Computed values

Calculations on RePdAs (space group P31m) with PBE yield a calculated E_gap of 0.00 eV.
Calculations on ordered BaZr0.5Ti0.5O3 (space group Fm-3m, No. 225) with PBEsol yield a calculated E_gap of 2.27 eV. Measurements on BaZr0.5Ti0.5O3 (alloy, Pm-3m) find a band gap of 3.3 eV (diffuse reflectance).